Task: estimate the PBE result for a (110)-oriented surface of orthorhombic tridymite (silicon(IV) oxide) [#20] (8.8 Å slab).
Answer: theoretical E_g (direct) 2.703 eV
In the lab, bulk SiO2 (P42/mnm) shows an optical gap of 8.75 eV (single crystal, 290 K, optical absorption threshold).